Computed values

Formula & Space group & Case & Theory & Result & experimental value \\
\hline
CsCl-type ScAs & - & - & HSE06 & calculated band gap 0.00 eV & ScAs (Fm-3m): band gap 0 eV (metallic, no gap) \\
MgCd2HgSTe3 & Pm, #6 & - & r2SCAN & mean distance from the Cd site to its first shell of neighbours 2.748 Å & - \\
CdHfF6 & P4/mmm, #123 & P4/mmm site ordering, fraction of unlike pairs = 67% & PBEsol & calculated band gap 4.41 eV & - \\
HfTi2GeO8 & Cmmm & on the lattice of HfSn2GeO8 & HSE06+BSE & binding energy of the lowest direct exciton 0.470 eV; refractive index at 589 nm with excitons 2.428 & - \\